DFT results

compound  space group  case  theory  remark  result  expt.
MgS2  C2/m  -  PBE  -  polycrystalline shear modulus in the Voigt-Reuss-Hill approximation 15.42 GPa; Young's modulus E in the Hill approximation 42.29 GPa; Poisson's ratio (Voigt–Reuss–Hill average) 0.372; longitudinal sound velocity v_l (polycrystalline) 5.729 km/s; shear sound speed (polycrystalline) 2.589 km/s; Debye characteristic temperature from elastic data 313.6 K  -
Ge2P2Te  -  nanosheet, biaxial strain ε_∥ = +1.2%  PBEsol  -  work function φ 5.00 eV  -
monoclinic PdCrO2  C2/m, #12  under biaxial strain of +1.5% in the (001) plane  PET-OMat-S (machine-learned potential)  -  volume 12.1 Å^3/atom  -
rock salt BaO  -  at 1 GPa  r2SCAN  -  lattice parameter a 5.559 Å; crystal density 5.927 g/cm³; average nearest-neighbor distance 2.780 Å; distance from barium to the closest atom in its first coordination shell 2.780 Å; distance from Ba to its farthest first-shell neighbor 2.780 Å; volume change -1.289 %  BaO (Fm-3m) at ambient pressure: a = 5.52 Å (powder, X-ray diffraction), density 5.992 g/cm³
monoclinic Mg2GeSiO6  Cc, #9  shear strain of +1.5% between the [100] and [010] directions  SevenNet-0 (machine-learned potential)  -  strain energy per atom 0.360 meV per atom; shear stress 0.654 GPa  -
hexagonal close-packed Ru  -  -  PET-MAD-S 1.6 (machine-learned potential)  -  volume 13.5 Å^3/atom  volume 13.57 Å³/atom (diffraction)
cubic CrAu7  Fm-3m, #225  -  PBEsol  -  ΔH_f 0.06 eV atom⁻¹  -
antifluorite Cu2S  -  -  PBE  -  ΔH_f -0.05 eV atom⁻¹  Cu2S (P21/c): formation enthalpy -19 kcal/mol (crystalline, from alpha sulfur)
L10 NiPd  P4/mmm  +2.4% shear strain between [100] and [001]  PBE  -  magnetic moment per atom 0.52 Bohr magnetons per atom  -
LiPt2Ge  Fm-3m  -  LDA (VWN)  -  mean density of states in a window of roughly ±0.2 eV centred on E_F 0.559 states/eV per atom; Fermi-surface average of v_F 5.598 10⁵ m/s  -
monoclinic TaNbSb2O10  Pm, #6  -  r2SCAN  -  crystal density 5.876 g/cm³; average nearest-neighbor distance 1.915 Å; lattice parameter a 3.856 Å; lattice constant b 3.819 Å; lattice constant c 13.01 Å; angle β between the conventional lattice vectors a and c 92.01 deg  -
tetragonal Y2ScBN4  I4/mmm, #139  -  PBE  -  B_0 134 GPa  -
hexagonal CoSe  P6_3/mmc, #194  -  PBEsol  doubtful  Fermi-surface average of v_F 3.221 10⁵ m/s  -
Zn2GeSiN4  Pc  -1% uniaxial strain along [001]  PBEsol  -  lattice parameter a 5.116 Å; lattice constant b 6.354 Å; lattice constant c 5.284 Å; crystal density 5.559 g/cm³; average nearest-neighbor distance 1.842 Å; distance from germanium to the closest atom in its first coordination shell 1.842 Å  -
monoclinic Sr2MgB2S6  C2/m, #12  -  SevenNet-l3i5 (machine-learned potential)  without LO-TO splitting  highest Γ-point phonon frequency 865 cm^-1  -
orthorhombic CrVO4  Cmmm, #65  -  r2SCAN  -  mean density of states in a window of roughly ±0.2 eV centred on E_F 0.312 states/eV per atom; spin polarization around the Fermi energy 100 %; maximum spin magnetic moment on a single atom 2.502 μ_B  CrVO4 (Cmcm): ordered moment 2.1 μB (for Cr, 4.2 K)